Computed values

LuYO₃(11-20) surface (#156), film thickness 3.6 Å by BLYP (remark: doubtful: it includes the strain energy of another functional's geometry) -> E_surf 1.09 J/m2
CdMnTe₂ (#65), I substituting for Te (next to 4 Cd and 2 Mn), sublattice concentration 1/16 by DFT-LDA (remark: doubtful: it includes the strain energy of another functional's geometry) -> substitution energy -0.80 eV
Sc₂GaAlO₆ (#146), neutral Al vacancy defect, pure-element reservoirs, 40-atom supercell by MACE-MPA-0+D3(BJ) (machine-learned potential) -> E_f 11.90 eV
HfZr2CN2 (I4mm), (110) surface, 9.2 Å film by DFT (PBE) -> average nearest-neighbour interatomic distance 2.205 angstrom, separation of the film's two opposite outermost atomic planes 7.109 angstrom, shortest interatomic distance d_min 2.098 angstrom
Ti₂TaPd₃Ge₃ (#38) by DFT (PBEsol) -> calculated band-gap energy 0.00 eV
W(110) surface, film thickness 6.7 Å by AM05 -> E_surf 3.73 J/m2; vs lab value: W (bcc, Im-3m): mean surface energy 2.8 J/m²
NaC(110) surface (#142), film thickness 9.6 Å by PBE+D4 (remark: doubtful: it includes the strain energy of another functional's geometry) -> E_surf 0.50 J/m2
CoCu (P2/m), (001) surface, 14.2 Å film by DFT (PBEsol) -> average nearest-neighbour interatomic distance 2.411 angstrom, separation of the film's two opposite outermost atomic planes 12.30 angstrom, shortest interatomic distance d_min 2.364 angstrom
ordered FeS₀.₅Te₀.₅ (#11) by DFT-LDA -> density of states within about 0.2 eV of the Fermi energy 0.701 states/eV per atom, spin polarization around the Fermi energy -16.60 %, maximum local spin moment 1.431 Bohr magnetons
ZrSn₃S₈ (#164) by r²SCAN+D3(BJ) -> directionally averaged hole effective mass (harmonic mean) 0.622 m₀
ordered WSe₀.₂₅S₁.₇₅ (#160), sheet, 2-layer slab by PBE+D3(BJ) -> average nearest-neighbour interatomic distance 2.419 angstrom, height difference Δz between the highest and lowest atoms 9.430 angstrom, average layer-to-layer distance 6.117 angstrom
BiNbO4 (Pnna), Sb substituting for Bi, 1 in 8 by DFT (PBEsol) -> lattice parameter a 5.678 angstrom, b-axis length 11.69 angstrom, cell parameter along the c axis 4.986 angstrom, doped-site bond distance d_avg, averaged over the 4 nearest neighbours 2.112 angstrom, volumetric strain based on volume per atom -0.154 %
β-GaAlO₃ (#12) by GLLB-SC -> calculated band-gap energy 5.55 eV; vs lab value: GaAlO3 (alloy, R-3c): band gap 6.45 eV (film, XPS energy-loss onset)
ordered TiGe₀.₅Si₁.₅ (#5), As substituting for Si (next to 5 Si and 5 Ti), doped with 8.33% arsenic by DFT-LDA -> density of states within about 0.4 eV of the Fermi energy 0.340 states/eV per atom
Cu(111) surface, film thickness 6.2 Å by DFT (PBE) (remark: doubtful: it includes the strain energy of another functional's geometry) -> E_surf 1.31 J/m2; vs lab value: Cu (Fm-3m): mean surface energy 1.78 J/m²
β-NaFeO2-type MgSiN₂ by HSE06@PBE -> calculated band-gap energy 5.33 eV; vs lab value: band gap 5.6 eV (wurtzite-type superstructure, orthorhombic, powder, X-ray absorption and emission spectroscopy)
TiAs₂(010) surface (#58), film thickness 16.4 Å by DFT (PBEsol) -> density of states within about 0.2 eV of the Fermi energy 0.485 states/eV per atom
Mo3InTe3 (P63/m) by PET-OMAD-S (machine-learned potential) -> formation enthalpy -0.21 eV atom⁻¹
GdCl₃(0001) surface (#176), film thickness 6.1 Å by DFT (PBE) -> electron affinity (EA) 5.83 eV
CrSBr (#59), sheet, 1 ML by r²SCAN+rVV10 -> maximum local spin moment 2.776 Bohr magnetons
LaPd₂Ge₂ (#139), Sr substituting for La, sublattice concentration 1/5 by DFT (r2SCAN) -> density of states within about 0.4 eV of the Fermi energy 0.547 states/eV per atom
inverse Heusler Mn₂CoAl(110) surface, film thickness 8.0 Å by DFT (PBEsol) (remark: doubtful) -> magnetic moment per atom 0.94 μB/atom
NiAl₇ (#2), neutral Ni vacancy defect, supercell of 32 atoms, under aluminum-rich conditions by DFT (r2SCAN) -> E_f 0.73 eV
Ti₃F₆Br₅Cl (#5) by PBE+D3(BJ) (remark: doubtful) -> effective mass of electrons 1.49 m₀
Si₃P₄ (#220) by DFT (PBE) -> lattice parameter a 8.079 angstrom
ordered GeS₁.₂₅Se₀.₇₅ (#8) by DFT (PBEsol) -> crystallographic density Dx 4.708 g/cm3, average nearest-neighbour interatomic distance 2.442 angstrom, lattice parameter a 11.99 angstrom, b-axis length 7.156 angstrom, cell parameter along the c axis 6.812 angstrom, β (conventional cell) 123.9 deg
Ta₂NbC₃ (#164), Sn substituting for Nb, sublattice concentration 1/4 by DFT (r2SCAN) -> lattice parameter a 3.176 angstrom, cell parameter along the c axis 7.767 angstrom, doped-site bond distance d_avg, averaged over the 6 nearest neighbours 2.270 angstrom, volumetric strain based on volume per atom 1.378 %
InGaSeTe (#160) by r²SCAN+rVV10 -> calculated band-gap energy 0.17 eV
Li₃GaAl₂O₆ (#12) by SevenNet-0 (machine-learned potential) -> K0 126 GPa
Ta₃Ti(110) surface (#225), film thickness 9.3 Å by DFT (PBE) -> average nearest-neighbour interatomic distance 2.746 angstrom, separation of the film's two opposite outermost atomic planes 6.949 angstrom, shortest interatomic distance d_min 2.715 angstrom
FePdSi₂(001) surface (#4), film thickness 14.0 Å by DFT (PBE) (remark: doubtful) -> E_surf 1.56 J/m2
ScInGaN₃ (#11) by PET-OMAD-S (machine-learned potential) -> formation enthalpy -0.66 eV atom⁻¹